Simulation summary

Crystal	Space group	System	Theory	Remark	Volume [Å³ per atom]	lab value
rhombohedral Al<sub>4</sub>C<sub>3</sub>	R-3m	-	DFT-PBEsol	-	11.5	volume 11.42 Å³/atom (diffraction)
3R-CaSi<sub>2</sub>	-	-	DFT-PBEsol	-	21.9	CaSi2 (P-3m1): volume 22.25 Å³/atom (diffraction)
alpha-cristobalite SiO2	P41212	at 1.5 GPa	Vashishta (force field)	-	12.7	SiO2 (P41212) at ambient pressure: volume 14.27 Å³/atom (diffraction)
Ca<sub>2</sub>Pd<sub>2</sub>Ag	Immm	-	DFT-PBEsol	-	21.2	-
TiIn<sub>3</sub>N<sub>4</sub>	Pm-3m	-	DFT-PBEsol	-	12.0	-
rock-salt ScSb	Fm-3m	-	DFT-PBE	-	25.5	volume 25.05 Å³/atom (diffraction)
BN	F-43m	-	revPBE+D3(BJ)	-	5.8	volume 5.91 Å³/atom (diffraction)
GaYN2	P-4m2	-	LAK	-	15.1	-
GaAl<sub>2</sub>P<sub>2</sub>As	P3m1	+1% biaxial strain in the (0001) plane	DFT (LDA)	-	21.0	-
KO<sub>3</sub>Br	R3m	-	PET-OMat-S (machine-learned potential)	doubtful: it relaxed to a cell whose proportions differ from the given one's by over 8%	18.9	volume 16.95 Å³/atom (diffraction)
zinc-blende AlN	-	-	DFT (LDA)	-	10.2	AlN (P63mc): volume 10.43 Å³/atom (diffraction)
CaZn2O3	I4/mmm	-	DFT-r2SCAN	-	11.2	-